Calculated properties

WMoO6 (P4/mmm) by revPBE (remark: doubtful) -> DOS within ~0.2 eV of EF 0.117 states/eV per atom
rutile TaO2, (001)-plane biaxial strain: +0.5% by LDA -> DOS within ~0.2 eV of EF 0.377 states/eV per atom
Ag1 Al3 (C2/m), +1.6% biaxial strain parallel to (001), zero out-of-plane strain by LDA (remark: doubtful: the k-mesh, or the interpolation on it, may be too coarse) -> DOS within ~0.2 eV of EF 0.320 states/eV per atom
Ni2 Ru3 (P-3m1) by LDA (VWN) -> DOS within ~0.2 eV of EF 1.277 states/eV per atom
Cr1 Sb1 (P63/mmc), 10 GPa by PBE -> DOS within ~0.2 eV of EF 0.582 states/eV per atom, average band velocity magnitude at EF 4.351 10⁵ m/s, spin polarization near the Fermi level 19.98 %, maximum spin magnetic moment on a single atom 2.589 μ_B; vs expt.: Cr1 Sb1 (hexagonal, P63/mmc) at ambient pressure: ordered moment 2.7 μB (for Cr, neutron diffraction)
delta-WN, +3.6% shear, axes [11-20] and [0001] by PBEsol -> DOS within ~0.2 eV of EF 0.504 states/eV per atom, average band velocity magnitude at EF 7.044 10⁵ m/s, strain energy 5.191 meV/atom, stress in shear 4.605 GPa
CoB (Pnma), +1% uniaxial strain along [100] by LDA (remark: doubtful) -> DOS within ~0.2 eV of EF 0.197 states/eV per atom
S1 Se1 Ti1 (P-3m1) by LDA (VWN) -> DOS within ~0.2 eV of EF 0.288 states/eV per atom
C1 Co3 Zn1 (Pm-3m) by PBEsol -> DOS within ~0.2 eV of EF 0.796 states/eV per atom, spin polarization near the Fermi level -51.88 %, maximum spin magnetic moment on a single atom 0.362 μ_B
In2 Te3, freestanding sheet, in the Sb2Te3 lattice by PBEsol -> DOS within ~0.2 eV of EF 0.405 states/eV per atom
Ag4 As1 Sb1 Sr1 (R3m) by r2SCAN+rVV10 -> DOS within ~0.2 eV of EF 0.131 states/eV per atom
O2 Pb1 Se1 Sn1 (I4mm), 6 GPa by r²SCAN -> DOS within ~0.2 eV of EF 0.292 states/eV per atom
Al3 Cu1 Ni1 Ru3 (Amm2), (001)-plane biaxial strain: -0.5% by RPBE -> DOS within ~0.2 eV of EF 0.937 states/eV per atom
Al2 Co1 Ti1 (Fm-3m) by PBE -> DOS within ~0.2 eV of EF 0.964 states/eV per atom, average band velocity magnitude at EF 1.967 10⁵ m/s, spin polarization near the Fermi level 71.83 %, maximum spin magnetic moment on a single atom 0.651 μ_B
Si4 Ti1 W2 Zr1 (Pm), (001)-plane biaxial strain: -1.5% by PBE -> DOS within ~0.2 eV of EF 0.695 states/eV per atom, strain energy 6.672 meV/atom, mean in-plane stress σ∥ (positive = tensile) -4.601 GPa
Nb2WMo3 (Cmm2), -2% biaxial strain in the (001) plane by PBE -> DOS within ~0.2 eV of EF 0.525 states/eV per atom, strain energy 16.07 meV/atom, mean in-plane stress σ∥ (positive = tensile) -7.837 GPa
Ta2NbVSi4 (Pmmm) by PBE -> DOS within ~0.2 eV of EF 0.516 states/eV per atom
HfZr3C4 (Pm-3m), +1.2% biaxial strain in the (110) plane by PBEsol -> DOS within ~0.2 eV of EF 0.147 states/eV per atom, strain energy 5.753 meV/atom, mean in-plane stress σ∥ (positive = tensile) 6.032 GPa
tetragonal perovskite SrRuO3 (I4/mcm), (001)-plane biaxial strain: -1.5% by PBEsol -> DOS within ~0.2 eV of EF 0.551 states/eV per atom, spin polarization near the Fermi level -14.46 %, maximum spin magnetic moment on a single atom 1.074 μ_B, strain energy 5.610 meV/atom, mean in-plane stress σ∥ (positive = tensile) -4.614 GPa; vs expt.: unstrained SrRuO3 (Pnma): ordered moment 1.4 μB (for Ru, neutron powder diffraction)
Al4TeSeS2 (Fmm2) by PBE -> DOS within ~0.2 eV of EF 0.095 states/eV per atom
Co1 Mn2 Ru1 (Pmmm), in the Mn2FeCo lattice by r²SCAN -> DOS within ~0.2 eV of EF 0.932 states/eV per atom, average band velocity magnitude at EF 3.203 10⁵ m/s, spin polarization near the Fermi level 50.56 %, maximum spin magnetic moment on a single atom 2.623 μ_B
Mo1 Nb1 S3 Se1, freestanding sheet, -1.5% uniaxial strain along the shortest lattice vector by PBE -> DOS within ~0.2 eV of EF 0.485 states/eV per atom, strain energy 2.400 meV/atom, uniaxial stress (tension positive) -1.630 N/m
Ba1 Mn2 O5 Y1 (P4/mmm), ferromagnetic by PBEsol -> DOS within ~0.2 eV of EF 0.288 states/eV per atom, spin polarization near the Fermi level 9.03 %, maximum spin magnetic moment on a single atom 3.546 μ_B; vs expt.: Ba1 Mn2 O5 Y1 (P4/nmm): ordered moment 3.91 μB (for Mn, powder neutron diffraction)
Co2 Hf1 Si2 (I4/mmm), uniaxially strained by +0.8% along [001] by r²SCAN -> DOS within ~0.2 eV of EF 0.408 states/eV per atom